{"compound": "Ga3NAs2", "space_group": "Imm2, #44", "method": "PBE", "density of states within about 0.2 eV of the Fermi level [states/eV per atom]": 0.034}
{"compound": "Zr2Fe", "space_group": "I4/mcm", "system": "(101) surface, 10.4 Å film", "method": "LDA", "density of states within about 0.2 eV of the Fermi level [states/eV per atom]": 1.281}
{"compound": "WGeSi", "space_group": "C2/m, #12", "system": "(001) slab, 12.1 Å film", "method": "PBEsol", "density of states within about 0.2 eV of the Fermi level [states/eV per atom]": 0.429}
{"compound": "MnCoAl2", "system": "(110) slab, about 8 Å thick, with Ga for the outermost Al", "method": "PBE", "density of states within about 0.2 eV of the Fermi level [states/eV per atom]": 0.777, "spin polarisation near the Fermi level [%]": -10.96, "largest spin moment on one atom [μB]": 2.952}
{"compound": "MoP (molybdenum phosphide)", "space_group": "P63/mmc, #194", "method": "PBEsol", "density of states within about 0.2 eV of the Fermi level [states/eV per atom]": 0.427, "mean Fermi velocity [10⁵ m/s]": 6.031}
{"compound": "MoGeSi", "space_group": "I4mm", "method": "WC", "density of states within about 0.2 eV of the Fermi level [states/eV per atom]": 0.125}
{"compound": "NiCuZn2", "space_group": "Pmmm", "method": "r2SCAN", "density of states within about 0.2 eV of the Fermi level [states/eV per atom]": 0.381, "mean Fermi velocity [10⁵ m/s]": 6.957}
{"compound": "NbW2CrP2", "space_group": "P4mm, #99", "system": "(110) slab, 4.5 Å film", "method": "PBE+rVV10L", "remark": "doubtful", "density of states within about 0.2 eV of the Fermi level [states/eV per atom]": 0.644}
{"compound": "CoWP", "space_group": "Pnma, #62", "system": "(001) slab, 13.4 Å film", "method": "PBEsol", "density of states within about 0.2 eV of the Fermi level [states/eV per atom]": 0.676}
{"compound": "WCu5", "space_group": "P6322, #182", "system": "(10-10) slab, 3.9 Å film", "method": "r2SCAN", "density of states within about 0.2 eV of the Fermi level [states/eV per atom]": 0.500}
{"compound": "MgRuN2", "space_group": "R3m, #160", "system": "(11-20) slab, 4.9 Å film", "method": "PBE", "density of states within about 0.2 eV of the Fermi level [states/eV per atom]": 0.788}
{"compound": "W2GeSi3", "space_group": "Amm2", "system": "(010) surface, 6.9 Å film", "method": "PBEsol", "density of states within about 0.2 eV of the Fermi level [states/eV per atom]": 0.679}
{"compound": "Ni2SSe", "space_group": "P4mm, #99", "system": "nanosheet, 2 layers", "method": "rev-vdW-DF2", "density of states within about 0.2 eV of the Fermi level [states/eV per atom]": 1.215}
{"compound": "CoNiGeSi", "space_group": "Pmm2", "method": "PBEsol", "density of states within about 0.2 eV of the Fermi level [states/eV per atom]": 0.520, "mean Fermi velocity [10⁵ m/s]": 3.147}
{"compound": "B2 TiOs", "space_group": "Pm-3m, #221", "system": "(110) slab, 8.7 Å film", "method": "PBE", "density of states within about 0.2 eV of the Fermi level [states/eV per atom]": 0.693}
{"compound": "FeB-type hafnium monosilicide", "method": "rev-vdW-DF2", "density of states within about 0.2 eV of the Fermi level [states/eV per atom]": 0.201}
{"compound": "RuCoNiSi6", "space_group": "Imm2, #44", "system": "(100) slab, 5.7 Å film", "method": "r2SCAN", "density of states within about 0.2 eV of the Fermi level [states/eV per atom]": 0.358}
{"compound": "RhCo", "space_group": "P-6m2, #187", "system": "(11-20) slab, 5.3 Å film", "method": "PBE", "density of states within about 0.2 eV of the Fermi level [states/eV per atom]": 1.270, "spin polarisation near the Fermi level [%]": -60.55, "largest spin moment on one atom [μB]": 2.146}
{"compound": "MgCuAl2", "space_group": "Cmcm", "system": "(001) surface, 7.1 Å film", "method": "PBE", "density of states within about 0.2 eV of the Fermi level [states/eV per atom]": 0.374}
{"compound": "PtNiSi", "space_group": "I-4m2, #119", "system": "(100) slab, 9.7 Å film", "method": "r2SCAN", "density of states within about 0.2 eV of the Fermi level [states/eV per atom]": 0.398}
{"compound": "NiAl2", "space_group": "P21/m, #11", "method": "optB88-vdW", "density of states within about 0.2 eV of the Fermi level [states/eV per atom]": 0.457}
{"compound": "CoNiSi2", "space_group": "P4/mmm, #123", "system": "(110) slab, 5.9 Å film", "method": "PBE", "density of states within about 0.2 eV of the Fermi level [states/eV per atom]": 0.533}
{"compound": "L11 CoPt", "method": "PBE", "density of states within about 0.2 eV of the Fermi level [states/eV per atom]": 1.088, "mean Fermi velocity [10⁵ m/s]": 3.843, "spin polarisation near the Fermi level [%]": -65.84, "largest spin moment on one atom [μB]": 1.895, "experimental value": "CoPt (P4/mmm): ordered moment = 1.7 μB (for Co, on a powder)"}
{"compound": "ZrN (zirconium nitride)", "system": "(10-10) slab, about 11 Å thick, with As for the outermost N", "method": "PBEsol", "remark": "doubtful", "density of states within about 0.2 eV of the Fermi level [states/eV per atom]": 0.405}